First-principles data

formula, space group, case, lab value, functional, remark, result
L11 PtCu, R-3m, "(11-20) surface, 4.1 Å film", -, LDA, -, density of states within about 0.2 eV of the Fermi energy 1.273 states/eV per atom
monoclinic Ga2O3, -, -, "volume = 10.44 Å³/atom (273 K, diffraction)", PBEsol, -, volume per atom 10.6 Å^3/atom
RhRu2, "P-3m1, #164", "(0001) surface, thickness t = 13.2 Å", -, LDA, -, density of states within about 0.2 eV of the Fermi energy 1.296 states/eV per atom
2H-AlP, -, -, AlP (F-43m): formation enthalpy = -39.3 kcal/mol (298 K), PET-OMAD-S (machine-learned potential), -, E_f -0.56 eV atom⁻¹
ordered HfS0.5Se1.5, "Pm, #6", "Te(Se) (site 1 of 3), 1 in every 12 substituted", -, revTPSS, doubtful: it includes the strain energy of another functional's geometry, energy of substitution 0.85 eV
TiSn2S2Se4, "P3m1, #156", -, -, PET-OMat-S+D3(BJ) (machine-learned potential), -, E_f -0.65 eV atom⁻¹
WC-type NbN, P-6m2, "(11-20) surface, 7.3 Å film", NbN (phase not stated): work function = 3.92 eV, PBE, -, E_vac − EF 4.03 eV
ordered Ga0.75Al0.25Sb, "Pm, #6", "Ge(Al) (site 1 of 2), 1 in every 4 substituted", -, MACE-MPA-0 (machine-learned potential), -, energy of substitution 0.78 eV
Sc2TaNbO8, "C222, #21", -, -, MACE-MPA-0 (machine-learned potential), -, E_f -3.26 eV atom⁻¹
Au, -, "(111) thin film, thickness: approx. 7 Å", -, PBEsol, -, lattice parameter a 2.886 angstrom; mean NN distance 2.883 angstrom; height difference Δz between the highest and lowest atoms 4.705 angstrom
Zr2CSe, "R-3m, #166", "(11-20) surface, thickness t = 3.5 Å", -, PBE, -, density of states within about 0.2 eV of the Fermi energy 0.822 states/eV per atom
ordered Ga1.5Al0.5O3, "Cm, #8", "v(O)⁰ (site 5 of 6), 30 atoms per supercell, pure elements as reference", -, PBE+D3, doubtful: it includes the strain energy of another functional's geometry, ΔEf 4.04 eV
LaNi2P2, "I4/mmm, #139", -, volume = 15.47 Å³/atom (diffraction), PET-OMat-S (machine-learned potential), -, volume per atom 15.6 Å^3/atom
CdSnS3, "R-3, #148", "Bi(Cd), 1 in every 6 substituted", -, PBE, -, energy of substitution 0.80 eV
AlCo, "P4/mmm, #123", -, -, PBEsol, doubtful: the cell and its end members may not have kept one structure, ΔH_mix from the Fm-3m end members Al and Co -602.0 meV per atom
MoFeAl, "I4mm, #107", "(100) surface, thickness t = 5.7 Å", -, PBE, doubtful, density of states within about 0.2 eV of the Fermi energy 1.116 states/eV per atom